Computed values

FeTe2Zr6 [P-62m] by PBEsol => DOS near E_F (about ±0.2 eV) 0.834 states/eV per atom
Bi2GeSb2Te7 [P3m1] by HSE06 (remark: doubtful: the step to a band edge, which was taken from another method's bands, may not hold here) => computed band gap 0.50 eV
O3TiZn [Pna21] by rigid-ion Morse (force field) (remark: doubtful) => minimum optical phonon frequency ω_min at the Γ point (imaginary modes negative) 58.85 1/cm
Al3AsGa3P5 [P1], at 0.5 GPa by LDA => computed E_g (direct) 1.506 eV
tetragonal O2Zr, +1% uniaxial strain along [001], other dimensions held by PET-MAD-S 1.6 (machine-learned potential) => strain energy 1.013 meV/atom, axial stress under uniaxial loading (tensile positive) 2.822 GPa
Ga2AlAs3 [Imm2], +0.8% biaxial strain in the (001) plane by PBEsol => distance from Al to its farthest first-shell neighbor 2.467 Å, strain perpendicular to the (001) plane -0.778 %
YNbO4 [P-4m2] by PBE => volume per atom 11.7 Å^3/atom; vs experimental value: YNbO4 (C2/c): volume 12.22 Å³/atom (diffraction)
Cd5Sn [R32], -1% biaxial strain in the (0001) plane by PBEsol => strain perpendicular to the (0001) plane 0.857 %
HgS2Te2Zn3 [P3m1] by PET-OMAD-S (machine-learned potential) => second-order elastic constant C44 17.16 GPa
NiCoO2 [R-3m] by PBEsol => volume per atom 9.3 Å^3/atom
dyscrasite (Ag3Sb) [Pmm2] by PBEsol => ΔE_f 0.07 eV/atom; vs experimental value: formation enthalpy -0.5199 kJ/mol (powder, EMF)
BaSnO2S [P4/mmm], at 4 GPa by PBEsol => cell length a 4.194 Å, lattice parameter c 4.884 Å, crystal density 6.188 g/cm³, average distance from each atom to its closest neighbor 2.340 Å, min. Ba–1NN distance 2.965 Å, distance from Ba to its farthest first-shell neighbor 3.219 Å
AgBiPCl [Pmn21], +1.5% uniaxial strain along [100], other dimensions held by PBE0 => computed E_g (direct) 1.568 eV
CsRbPtCl6 [F-43m] by PBEsol => hole eff. mass (directional harmonic avg.) 2.911 m₀
carrollite (Co2CuS4), +1.6% biaxial strain in the (001) plane, other dimensions held by PBEsol => DOS near E_F (about ±0.4 eV) 0.531 states/eV per atom
Ti2SO [Imm2], +1% uniaxial strain along [100] by PBEsol => cell length a 3.015 Å, lattice parameter b 6.083 Å, lattice parameter c 5.312 Å, crystal density 4.901 g/cm³, average distance from each atom to its closest neighbor 2.245 Å, min. O–1NN distance 2.209 Å
Ag2NbO6Ta [C2] by PBEsol => hole eff. mass (directional harmonic avg.) 1.433 m₀
AlB2-type B2Zr by PBE (remark: doubtful) => ρ_0λ along c 24.98 10⁻¹⁶ Ω m²
HfO3Pb [P4mm] by HSEsol => computed band gap 3.19 eV; vs experimental value: HfO3Pb (perovskite, Pbam): band gap 3.4 eV (optical measurement)
BeSe2Zn [P3m1], +4.5% shear strain between [1-100] and [0001] by HSE06@PBE => computed E_g (direct) 3.306 eV
Cl5Tl3Zn [I4/mcm] by LDA => electron effective mass m* 0.77 m₀
CoZn [P-6m2] by PBEsol (remark: doubtful) => net magnetization 0.62 Bohr magnetons per atom
InLi2Pd [F-43m] by vdW-DF2 => minimum optical phonon frequency ω_min at the Γ point (imaginary modes negative) 111.2 1/cm
O6PbSnTi2 [R32] by SevenNet-0 (machine-learned potential) => minimum optical phonon frequency ω_min at the Γ point (imaginary modes negative) -189.9 1/cm
Hf2O8SiZr [Pmm2] by PBEsol => volume per atom 10.4 Å^3/atom
AlIn3N4 [Cm], +1.5% biaxial strain in the (001) plane, other dimensions held by RPBE (remark: doubtful: the gap is so narrow that the bands may be inverted) => electron effective mass m* 0.05 m₀
CdIn2O6Sn [P-6m2] by WC (remark: doubtful: it includes the strain energy of another functional's geometry) => ΔE_f -1.34 eV/atom
CCu3Hg [Pm-3m], +1.2% biaxial strain in the (001) plane by PBE => crystal density 10.25 g/cm³, average distance from each atom to its closest neighbor 2.173 Å, min. Cu–1NN distance 1.985 Å, distance from Cu to its farthest first-shell neighbor 2.028 Å, strain perpendicular to the (001) plane -0.963 %
Ge5SiSn2 [Pm], +4.5% uniaxial strain along [100] by PET-OMAD-S (machine-learned potential) => strain energy 12.07 meV/atom, axial stress under uniaxial loading (tensile positive) 3.409 GPa
ScGa2AlO6 [Cm] by MACE-MPA-0 (machine-learned potential) => minimum optical phonon frequency ω_min at the Γ point (imaginary modes negative) 91.85 1/cm
PbS, atomically thin sheet by WC => IP 4.41 eV
Ge4SiSn3 [P3m1], +2% uniaxial strain along [0001] by GFN1-xTB (tight binding) => strain energy 2.940 meV/atom, axial stress under uniaxial loading (tensile positive) 1.524 GPa